Calculated properties

BiSb3Te6, neutral tellurium-site vacancy (V_Te) (site 4 of 6) in a sheet, 20 atoms per supercell | DFT-PBE | ionisation energy 4.45 eV
tetragonal AlGaBiInSb4 [I-4] | MACE-MPA-0 (machine-learned potential) | V/N 34.4 A^3/atom
monoclinic InAgI4 [P2/m], 2D form, 1-layer-thick film | PET-OMAD-S+D3(BJ) (machine-learned potential) | E_f -0.57 eV per atom
2H-MoTe2 [P63/mmc], sheet, 4 layers | DFT-HSE06 | ionisation energy 5.12 eV [observed: MoTe2 (P63/mmc): ionisation energy 4.9 eV ((0001) face, photoemission)]
MnBi2Te4, sheet, under +0.8% of biaxial strain in its plane | WC | calculated largest E_g near the Fermi energy 0.801 eV | calculated E_LUMO − E_HOMO 0.801 eV
trigonal ordered In0.5Ga0.5Se0.75Te0.25 [P3m1], lead substituting for indium (Pb_In) (site 1 of 2), 1/8 substitution | PET-OMat-S (machine-learned potential) (remark: doubtful: it includes the strain energy of another functional's geometry) | substitution energy E_sub 1.06 eV
hexagonal Ag3Ca3AsP2 [P-62m] | r2SCAN+rVV10 | calculated band-gap energy 0.00 eV
spinel Cr2MgS4, palladium substituting for chromium (Pd_Cr), dopant: Pd, 25% | DFT (LDA) (remark: doubtful: the moment doesn't fit the electron count, so bands are partly filled on this k-mesh) | total spin moment per cell 8.392 Bohr magnetons | largest single-site spin moment (m_max) 2.646 Bohr magnetons
tetragonal ordered Hf0.5Zr0.5N [P4/mmm], neutral nitrogen-site vacancy (V_N) (next to 2 Hf and 4 Zr), 32-atom supercell, elemental reference states | DFT-PBEsol | formation enthalpy 3.48 eV
trigonal W2MoHf3C3N3 [P31m] | DFT-PBE | density of electronic states g(E) within roughly 0.4 eV on either side of the Fermi level 0.364 states/eV per atom
baddeleyite-type TiO2, (001) face, 10.0 Å slab | DFT-HSE06 (remark: doubtful: the cells may differ in a second way, such as a distortion that only some of them made, so their differences needn't come from the stated change) | calculated band-gap energy 4.24 eV [observed: bulk TiO2 (phase not stated): band gap 3.2 eV (bulk)]
trigonal MoSiC2 [P3m1], neutral molybdenum-site vacancy (V_Mo) (site 2 of 2), 32-atom supercell, elemental reference states | DFT (LDA) (remark: doubtful: it includes the strain energy of another functional's geometry) | formation enthalpy 3.98 eV
hexagonal MoPI [P6_3mc], 2D form, 2 layers thick | r2SCAN+D3(BJ) | density of electronic states g(E) within roughly 0.2 eV on either side of the Fermi level 0.489 states/eV per atom
rock-salt RbH [Fm-3m], (110) surface, 6.3 Å film | r2SCAN+rVV10 | ionisation energy 3.23 eV
chalcopyrite CuGaSe2 [I-42d] | MACE-MPA-0 (machine-learned potential) | V/N 22.7 A^3/atom [observed: volume 21.76 Å³/atom (293 K, diffraction)]
CaSO4 [F-43m] | DFT-PBE | unit-cell edge length a 8.515 Å | mass density 1.464 g/cm³ | ⟨d_NN⟩ 1.603 Å | shortest nearest-neighbor distance 1.483 Å [observed: CaSO4 (orthorhombic, Cmcm): density 2.96 g/cm³ (298 K)]
monoclinic Ga2AsN [Cm] | DFT-r2SCAN | mass density 5.850 g/cm³ | ⟨d_NN⟩ 2.088 Å | unit-cell edge length a 6.226 Å | b 10.69 Å | c-axis lattice parameter 5.844 Å | β angle of the conventional unit cell 90.03 degrees
rhombohedral Rh2S3 [R-3c], (0001) face, 7.9 Å slab | DFT-PBE | E_vac − E_CBM 4.90 eV
tetragonal Al2Ga2Ce [I4/mmm], (100) face, 4.2 Å slab | DFT-PBE | electron work function 4.16 eV
tetragonal ordered AgBr0.5Cl0.5 [P4/mmm] | DFT (LDA) (remark: doubtful: it includes the strain energy of another functional's geometry) | energy of mixing ΔE_mix (reference states: AgBr and AgCl, both in space group Fm-3m) 8.850 meV per atom
monoclinic SnSi3CGe3 [Cm], (010) face, 3.8 Å slab | DFT-PBEsol | electron work function 4.85 eV
tetragonal Ni2Pt3Co [P4/mmm] | DFT (LDA) | density of electronic states g(E) within roughly 0.2 eV on either side of the Fermi level 1.428 states/eV per atom | spin polarization near the Fermi level -43.69 % | largest single-site spin moment (m_max) 1.792 Bohr magnetons
GeSb2Se2Te2 [R3m], sheet, 1 layer | PET-MAD-S 1.6 (machine-learned potential) (remark: doubtful: it includes the strain energy of another functional's geometry) | E_f -0.11 eV per atom
orthorhombic WGeSi [Cmmm], (010) face, 4.0 Å slab | DFT-r2SCAN | density of electronic states g(E) within roughly 0.2 eV on either side of the Fermi level 0.948 states/eV per atom
ZnSiPAs, (11-20) slab, slab thickness of about 8 Å, surface indexed in the ordered cell | DFT-PBE | unit-cell edge length a 6.751 Å | b 6.841 Å | ⟨d_NN⟩ 2.321 Å | thickness between the outermost atoms 6.829 Å
beta-Sn [I41/amd], (100) surface, 11.6 Å film | DFT (LDA) | ⟨d_NN⟩ 2.935 Å | film thickness (nucleus to nucleus) 8.681 Å | shortest nearest-neighbor distance 2.935 Å
BaPbO3 [Imma] | DFT (LDA) | V/N 15.6 A^3/atom [observed: volume 15.44 Å³/atom (diffraction)]
Pt2S2SeTe [P3m1], sheet, 3 layers | PBE+D3(BJ) | energy of cleavage 0.77 J/m²
tetragonal TiGeO4 [P-42_1m], (001) face, 17.6 Å slab | DFT-PBEsol | surface energy σ 1.98 J/m²
monoclinic NbYO4 [P2/c], (001) face, 5.3 Å slab | PBE0@PBE | E_vac − E_CBM 2.03 eV
rhombohedral AlGaO3 [R-3] | SevenNet-l3i5+D3(BJ) (machine-learned potential) | V/N 9.2 A^3/atom
rhombohedral Hf2Al4C5 [R-3m] | DFT-PBE | unit-cell edge length a 3.330 Å | c-axis lattice parameter 40.97 Å